Computed values

formula  space group  system  functional  result  expt.
Nb₆BiTe  Pm-3, No. 200  -  DFT (r2SCAN)  computed band gap 0.00 eV  -
KRuIr₃As₄  Pma2, No. 28  -  DFT (r2SCAN)  volume 24.6 Å³/atom  -
PtS  P42/mmc  -  r²SCAN+rVV10  volume 18.5 Å³/atom  volume = 18.36 Å³/atom (diffraction)
(111)-oriented Ta₃VAsP₃ surface  Pmm2, No. 25  -  DFT-PBEsol  surface energy 2.50 J/m2  -
pyrochlore cadmium pyroniobate  -  -  DFT (r2SCAN)  net magnetic moment 0.00 μB/atom  -
MgSbF₅  P2₁/c, No. 14  -  hybrid DFT (HSE06)  computed band gap 5.60 eV  -
Na₃Ru₄O₁₂  R-3, No. 148  element: H  DFT (r2SCAN)  mean binding energy of H in the voids 1.73 eV; swelling on filling with H -0.8 %; H atoms taken up per formula unit 1  -
Ca4Bi2O  Pnma  -  DFT (r2SCAN)  energy above competing phases -59 meV/atom  -